With HSE06, we obtain for zinc oxide [F-43m, No. 216] (+1.6% biaxial strain in (110), no Poisson relaxation) a computed E_gap of 2.1 eV. Measurements on unstrained ZnO (zinc blende, F-43m) find a band gap of 3.27 eV.
Calculations on MgLa₂Y [P4mm, No. 99] (-0.8% (001) biaxial strain) with HSE06 yield a computed E_gap of 0.0 eV.
With HSE06, we obtain for NbVPt2 [P4/mmm] a computed E_gap of 0.0 eV.
With vdW-DF-cx, we obtain for B1 lead selenide (+1% biaxial strain in (110), no Poisson relaxation) a computed E_gap of 0.5 eV. In experiments on unstrained PbSe (Fm-3m), the band gap is 0.28 eV (300 K).
Calculations on Sc2InAlN4 [P3m1] (on the lattice of Sc2GaAlN4) with HSE06 yield a computed E_gap of 3.2 eV.
Calculations on Pb₃Zn₂Se₅ [R3m, No. 160] (+2% (0001) biaxial strain) with HSE06 yield a computed E_gap of 1.2 eV.
Calculations on Ca₂Ir₃As [R-3m, No. 166] with r2SCAN+rVV10 yield a computed E_gap of 0.0 eV.
Calculations on AgInSeTe [I212121] with TPSSh yield a computed E_gap of 0.8 eV.
Calculations on Sn₃SSe₅ [P3m1, No. 156] with LDA yield a computed E_gap of 0.5 eV. In the lab, Sn3SSe5 (alloy, P-3m1) shows an optical gap of 1.41 eV (300 K, piezoreflectance).
Calculations on PoGa₂S₄ [I4/m, No. 87] with r2SCAN yield a computed E_gap of 2.0 eV.
Calculations on GaInNAs [Pmn2₁, No. 31] (-3% (001) biaxial strain) with HSE06 yield a computed E_gap of 0.0 eV.
Calculations on iron monosilicide [Pm-3m, No. 221] with HSE06 yield a computed E_gap of 0.0 eV. Experimentally, FeSi (B20, P213) has a band gap of 0.06 eV (approximate value).
With PBEsol, we obtain for Mg₄AgAl [I422, No. 97] a computed E_gap of 0.0 eV.
Calculations on LiBiSSe [R3m] with MS2 yield a computed E_gap of 1.5 eV.
Calculations on Au₂CdSiS₄ [Pmn2₁, No. 31] with DD-PBE0+SOC yield a computed E_gap of 2.3 eV.
With r2SCAN+SOC, we obtain for Ca₄SeTe₃ [Cmmm, No. 65] (uniaxial strain ∥ [010]: -1.5%) a computed E_gap of 1.7 eV.
Calculations on In₂TeSe [Cm, No. 8] with HSE06+D3 yield a computed E_gap of 1.2 eV.
With HISS, we obtain for Au₂AgZn [P4/mmm, No. 123] (at p = 12 GPa) a computed E_gap of 0.0 eV.
Calculations on In₃N₂P [P31m, No. 157] with HSE06 yield a computed E_gap of 0.0 eV.
Calculations on InGaAl2N4 [R-3m] (-2% uniaxial strain along [0001]) with LDA yield a computed E_gap of 1.9 eV.
With LDA, we obtain for stannite-type CZTS (uniaxial strain ∥ [100]: -1.5%) (remark: doubtful: the gap is so narrow that the bands may be crossed or inverted) a computed E_gap of 0.1 eV.
With vdW-DF-C09, we obtain for ScZnAsO [P4/nmm, No. 129] a computed E_gap of 0.5 eV.
Calculations on LuYO₃ [P2₁/m, No. 11] with DD-RSH-CAM+SOC yield a computed E_gap of 5.3 eV.
Calculations on BaCaZn [P4/nmm, No. 129] with HSE06 yield a computed E_gap of 0.0 eV.